DFT results

Calculations on C6H8B2O4 in P-1 with SevenNet-l3i5+D3(BJ) (machine-learned potential) yield a volume per atom of 8 Å^3/atom. When it is measured, the volume is 9.30 Å³/atom (293 K, diffraction).
With SevenNet-l3i5+D3(BJ) (machine-learned potential), we obtain for CrVO4-type AlPO4 a volume per atom of 10 Å^3/atom. When AlPO4 (P3121) is measured, the volume is 12.86 Å³/atom (diffraction).
Calculations on BaCaMnO4 in I4mm (+1.5% uniaxial strain along [001]) with r²SCAN yield a volume per atom of 13 Å^3/atom.
With r²SCAN, we obtain for In4Al3Sb7 in R3m (R3m order with 14% unlike pairs) a volume per atom of 33 Å^3/atom.
With r2SCAN+D4, we obtain for CTe2 in P42/mnm a volume per atom of 37 Å^3/atom.
Calculations on WNb2O6 in C222 with MACE-MPA-0 (machine-learned potential) yield a volume per atom of 21 Å^3/atom.
Calculations on Y5Ti3N8 in R-3m with r²SCAN yield a volume per atom of 12 Å^3/atom.
With rVV10, we obtain for C18H8N4O2 in C2/m (-1% uniaxial strain along [100]) a volume per atom of 10 Å^3/atom. As measured, unstrained C18H8N4O2 (C2/m) has a volume of 10.04 Å³/atom (296 K, diffraction).
With GGA-PBEsol, we obtain for YSc3In2N6 in Amm2 (-3.6% biaxial strain in the (001) plane) a volume per atom of 12 Å^3/atom.
Calculations on NaFeP in P4/nmm (at 1.5 GPa) with r2SCAN-L yield a volume per atom of 15 Å^3/atom.
With rVV10, we obtain for Xe in P63/mmc a volume per atom of 54 Å^3/atom.
With DFT-LDA, we obtain for LiF2H in R-3m (+3% biaxial strain in the (11-20) plane) a volume per atom of 8 Å^3/atom.